First-principles data

With HSE06, we obtain for BaAu2In2 (space group Pnma) a calculated band gap of 0.00 eV.
Calculations on KGaGeSe4 (space group Pnnm) with HSE06 yield a calculated band gap of 2.47 eV. When KGaGeSe4 (monoclinic) is measured, the band gap is 2.32 eV.
With r²SCANh, we obtain for Zn3MoN4 (space group Pmn2_1) a calculated band gap of 3.21 eV.
Calculations on Ba2MgAsP (space group Cmc2_1) with HSE06 yield a calculated band gap of 1.61 eV.
With r2SCAN, we obtain for CeAuSb (space group P6_3/mmc) a calculated band gap of 0.00 eV.
With B3LYP, we obtain for In8ZrSi7O28 (space group Cm) a calculated band gap of 4.64 eV.
With r²SCANh, we obtain for CaZrN2 (space group R-3m) a calculated band gap of 1.41 eV.
With r2SCAN, we obtain for Sc2O2(SeO3) (space group P2_1/c) a calculated band gap of 4.69 eV.
Calculations on γ-Mg2GeO4 with HSE06 yield a calculated band gap of 5.25 eV. When Mg2GeO4 (spinel, Fd-3m) is measured, the optical gap is 5.1 eV (film, spectroscopic ellipsometry).
With r²SCAN+rVV10, we obtain for Nd2BeSb4 (space group P-4m2) (remark: 4f levels left out) a calculated band gap of 0.00 eV.
With HSE06, we obtain for SrCa2O3 (space group P-3m1) a calculated band gap of 4.99 eV.
Calculations on Li5InSe4 (space group Pmmn) with r²SCAN+rVV10 yield a calculated band gap of 2.75 eV.
With r2SCAN, we obtain for Sc4Pt3Ga (space group Im-3m) a calculated band gap of 0.00 eV.
With HSE06, we obtain for In2SbP (space group I-42d) a calculated band gap of 0.75 eV.
With r²SCAN0, we obtain for Sr8LaZr7O24 (space group P-1) a calculated band gap of 0.00 eV.
With r²SCAN+U, we obtain for MnW12Mo11O48 (space group Cmmm) a calculated band gap of 0.00 eV.
With r²SCAN+rVV10, we obtain for Ag16PtSn7Se16S8 (space group Pm) a calculated band gap of 0.13 eV.
With r²SCAN+rVV10, we obtain for TmAgTe2 (space group P-3m1) (remark: 4f levels left out) a calculated band gap of 0.87 eV.
Calculations on orthorhombic GeS (start: r²SCAN) with GW (G0W0 from r²SCAN) yield a calculated band gap of 1.83 eV. As measured, it has a band gap of 1.8 eV (300 K).
Calculations on Rb2Sb4S7 (space group P21/c) with HSE06 yield a calculated band gap of 1.90 eV.
With G0W0 with spin-orbit coupling, we obtain for CdZn4Se5 (space group R3m) a calculated band gap of 2.10 eV. As measured, Cd0.2Zn0.8Se (alloy, zincblende, F-43m) has a band gap of 2.37 eV (film, 300 K, spectroscopic ellipsometry).
Calculations on corundum-type In2O3 with an optimally tuned hybrid with spin-orbit coupling yield a calculated band gap of 3.17 eV. Experimentally, it has an optical gap of 3.7 eV (corundum (α)).
Calculations on ferropseudobrookite (FeTi2O5) with HSE06 yield a calculated band gap of 2.03 eV.
Calculations on KSbS2 (space group C2/c) with r2SCAN yield a calculated band gap of 1.83 eV. In the lab, it shows a band gap of 1.67 eV (polycrystal, 300 K, database entry flagged as not calculated).
Calculations on Ag3AsSe3 (space group R3c) with r2SCAN yield a calculated band gap of 1.03 eV.
Calculations on Gd3YO6 (space group R-3) with r²SCAN+rVV10 yield a calculated band gap of 4.30 eV.
With HSE06, we obtain for Li2SrTa2O7 (space group I4/mmm) a calculated band gap of 3.69 eV. As measured, it has a band gap of 3.9 eV (powder, diffuse reflectance).
With HSE06, we obtain for Sr3(BO3)2 (space group R-3c) a calculated band gap of 6.40 eV.
With r²SCAN+rVV10, we obtain for Mg2RhZn3 (space group R-3m) a calculated band gap of 0.00 eV.
Calculations on Ir3Al2C (space group P4132) (no spin) with r2SCAN yield a calculated band gap of 0.00 eV.
Calculations on Ni8Co3Ge(PO4)8 (space group P1) with r²SCAN+U yield a calculated band gap of 2.84 eV.
With HSE06, we obtain for Sr7W4O19 (space group C2/m) a calculated band gap of 4.21 eV.